Simulation summary

MgCd4S2Se3 [R3m]
functional: DFT-HSE06
calculated E_gap: 1.8 eV

Zr2VAl3 [R-3m], -1.2% uniaxial strain along [0001]
functional: HSE12s
calculated E_gap: 0.0 eV

Mn4Fe [I4/m], P = 6 GPa
functional: DFT-r2SCAN
remark: doubtful: it relaxed to a cell whose proportions differ from the given one's by over 8%
calculated E_gap: 0.0 eV

KLiHgSe2 [I-4m2]
functional: DFT-HSE06
calculated E_gap: 1.5 eV

Zr3SSe3Te2 [P3m1]
functional: HSE06+D3(BJ)
calculated E_gap: 0.0 eV

NaLiAg2HfS4 [P-42m], -2% (001) biaxial strain
functional: GW (G0W0@r2SCAN)
calculated E_gap: 3.0 eV

Cs2SrMg2S4 [C2/m]
functional: DFT-r2SCAN
calculated E_gap: 3.3 eV

Zn2AsBr [I-42d]
functional: rev-vdW-DF2
calculated E_gap: 1.0 eV

Sn7S5Se2 [R-3m], on the lattice of Pb7S5Se2
functional: DFT-HSE06
calculated E_gap: 0.0 eV

Y6MoO12 [R-3], shear strain of +3% between the [11-20] and [1-100] directions
functional: DD-RSH-CAM+SOC
calculated E_gap: 4.8 eV

AlB4N5 [Imm2]
functional: PBEsol+D3(BJ)
calculated E_gap: 3.2 eV

LiMgCuSn [F-43m]
functional: DFT-r2SCAN
calculated E_gap: 0.0 eV

ordered Cd0.5Zn0.5Se [P-4m2], -2% (001) biaxial strain
functional: TASK
calculated E_gap: 2.2 eV
lab value: unstrained Cd0.5Zn0.5Se (alloy, F-43m): band gap = 2.1 eV (experimental value quoted from Adachi's 2009 compilation)

ordered Cd0.25Zn0.75S0.75Te0.25 [P3m1], P = 0.5 GPa
functional: GLLB-SC
calculated E_gap: 0.8 eV

LiTlS2 [P-4m2]
functional: B3LYP
calculated E_gap: 2.1 eV

InScAl2Sb4 [I-4], fixed InGaAl2Sb4 cell
functional: DFT-HSE06
calculated E_gap: 1.5 eV

ordered La2Ga2Se0.5S0.5 [C2/m]
functional: HISS+SOC
calculated E_gap: 0.0 eV

Ag2ZnBr4 [I-4]
functional: r2SCAN+SOC
calculated E_gap: 2.4 eV

HfZrNbTe6 [P3m1], +1.6% (0001) biaxial strain
functional: vdW-DF3-opt2
calculated E_gap: 0.0 eV

ordered Sr2Cd0.5Hg0.5PAs [Pm]
functional: MN12-L
calculated E_gap: 0.4 eV

WMo2 [P4/mmm], on the lattice of TaMo2
functional: HISS
calculated E_gap: 0.0 eV

ordered Cs0.5K0.5AuF4 [Imm2]
functional: HISS+SOC
calculated E_gap: 5.8 eV

Ru3Ge2 [P-3m1]
functional: PBEsol+DMFT
calculated E_gap: 0.0 eV

SnTiS2Se2 [P3m1], at 6 GPa
functional: DFT-r2SCAN
calculated E_gap: 0.0 eV